compound	space group	expt.	theory	remark	theoretical band-gap energy [eV]
NiFeO(PO4)	Pnma	-	r2SCAN+U	-	2.48
Li2 O9 Ti4	P3̄c1	-	GW (G0W0@r2SCAN)	-	4.87
cadmium cyanamide	R3̄m	-	DD-RSH-CAM with spin-orbit coupling	-	4.57
Ag2 In2 S5 Zn1	Cm	-	hybrid DFT (HSE06)	-	1.26
Hg1 Ho2	I4/mmm	-	rev-vdW-DF2	4f levels left out	0.00
Ni1 Rh2 Se4	C2/m	-	r2SCAN+rVV10	-	0.00
Bi1 O3 Sr1	P2₁/c	-	hybrid DFT (HSE06)	-	1.20
Ni9 O10	P1̄	-	DFT (r2SCAN)	-	0.18
Ba6 In2 O1	R3̄	-	hybrid DFT (HSE06)	-	0.00
tetragonal zirconium oxysulfide	P4/nmm	-	hybrid DFT (HSE06)	-	1.63
Sc2 Sn1 Te4	Pnma	-	hybrid DFT (HSE06)	-	1.14
C2 Cl5 Y4	Immm	-	DFT (r2SCAN)	-	0.00
defect chalcopyrite mercury gallium telluride	-	-	DFT (r2SCAN)	-	1.08
Al1 As1 Se1 Zn1	R3m	-	hybrid DFT (HSE06)	-	2.36
8H-ZnS	P63mc	band gap = 3.83 eV (8H)	r2SCANh	-	3.39
Ga4As2O9	Pbam	-	hybrid DFT (HSE06)	-	4.90
Al1 B4 Sc3	Pmmm	-	DFT (PBEsol)	-	0.00
Lu2 O5 Zr1	Cmcm	-	G0W0 with spin-orbit coupling	-	6.10
orthorhombic magnesium germanium nitride	-	MgGeN2 (Pna21): band gap = 4.28 eV (film, optical transmittance)	G0W0 with spin-orbit coupling	-	4.63
Sb1 Si1 Te3	R3̄	band gap = 0.6 eV (powder, optical absorption edge)	QSGW	-	0.84
Cu1 Te2 Y1	P3m1	Cu1 Te2 Y1 (low-temperature trigonal, P-3m1): band gap = 0.6 eV (ceramic)	DFT (r2SCAN)	-	0.83
barium metatantalate	Fm3̄m	BaTa2O6 (orthorhombic): band gap = 4.1 eV	hybrid DFT (HSE06)	-	3.43
Ga2 In1 N3	Cmc2₁	-	hybrid DFT (HSE06)	-	2.20
silicon monoselenide	Cmc2₁	-	HSE06 with spin-orbit coupling	-	1.01